According to r2SCAN+D3(BJ), Mg2HfO4 in C2/m (remark: without LO-TO splitting) has an ω_max(Γ) of 743 cm-1. At the PET-OMAD-S (machine-learned potential) level, CaSnPbTe3 in Imm2, no. 44 (remark: without LO-TO splitting) shows an ω_max(Γ) of 161 cm-1. At the r2SCAN level, HgTlGaSnBr4 in Cm, no. 8 (remark: without LO-TO splitting) shows an ω_max(Γ) of 132 cm-1. At the optPBE-vdW level, NiSnGe in F-43m, no. 216 (remark: without LO-TO splitting) shows an ω_max(Γ) of 170 cm-1. At the PBEsol level, MgCdHgTe3 in P3m1, no. 156 (remark: without LO-TO splitting) shows an ω_max(Γ) of 251 cm-1. According to HISS, NbMoN in P4/nmm (remark: without LO-TO splitting) has an ω_max(Γ) of 626 cm-1. At the r2SCAN+D3(BJ)-ATM level, Cs2NbOF5 in I4mm, no. 107 (remark: without LO-TO splitting) shows an ω_max(Γ) of 892 cm-1. At the HSE06 level, 4H-germanium (under uniaxial strain of -1.6% in the [11-20] direction) (remark: without LO-TO splitting) shows an ω_max(Γ) of 307 cm-1. As measured, unstrained Ge (diamond, Fd-3m) has a highest zone-centre phonon of 300.7 cm⁻¹ (single crystal, 298 K, Raman scattering). At the PBEsol level, wolframite-type scandium orthoniobate (+3% (001) biaxial strain) (remark: without LO-TO splitting) shows an ω_max(Γ) of 777 cm-1. According to r2SCAN+rVV10, Pb2TeSe4S2 in C2, no. 5 (remark: without LO-TO splitting) has an ω_max(Γ) of 274 cm-1. According to PBEsol, NbMo2 in Cmcm, no. 63 (external pressure of 6 GPa) (remark: without LO-TO splitting) has an ω_max(Γ) of 277 cm-1. At the r2SCAN level, A15 Cr3Ge (-3% (111) biaxial strain) (remark: without LO-TO splitting) shows an ω_max(Γ) of 357 cm-1. At the r2SCAN level, GaAlPAs in R3m (remark: without LO-TO splitting) shows an ω_max(Γ) of 428 cm-1. According to BEEF-vdW, Nb4CN in P-3m1 (remark: without LO-TO splitting) has an ω_max(Γ) of 608 cm-1. According to r2SCAN, Cu2GeO3 in Cc, no. 9 (remark: without LO-TO splitting) has an ω_max(Γ) of 785 cm-1. According to PBEsol, calcium pyrotantalate (Ca2Ta2O7) in Fd-3m, no. 227 (remark: without LO-TO splitting) has an ω_max(Γ) of 899 cm-1. According to SevenNet-l3i5 (machine-learned potential), NiPt in R-3m, no. 166 (remark: without LO-TO splitting) has an ω_max(Γ) of 288 cm-1. According to PBEsol, TaNb2Mo2Rh in I4mm, no. 107 (external pressure of 16 GPa) (remark: without LO-TO splitting) has an ω_max(Γ) of 280 cm-1. According to SevenNet-0 (machine-learned potential), Nd6IrO12 in R-3, no. 148 (remark: without LO-TO splitting) has an ω_max(Γ) of 610 cm-1. At the r2SCAN level, CoNiCuSn2 in P3m1 (remark: without LO-TO splitting) shows an ω_max(Γ) of 268 cm-1. At the r2SCAN level, LaScS3 in Cmcm (on the lattice of LaYS3) (remark: without LO-TO splitting) shows an ω_max(Γ) of 306 cm-1. According to HSE06, YVO4 in I41/amd (remark: without LO-TO splitting) has an ω_max(Γ) of 938 cm-1. Measurements on it find a highest zone-centre phonon of 891 cm⁻¹ (powder, FT-Raman). According to PBEsol, NiGe in P4/nmm (remark: without LO-TO splitting) has an ω_max(Γ) of 284 cm-1. At the PBEsol level, TiRhCu2 in P4/mmm (remark: without LO-TO splitting) shows an ω_max(Γ) of 260 cm-1.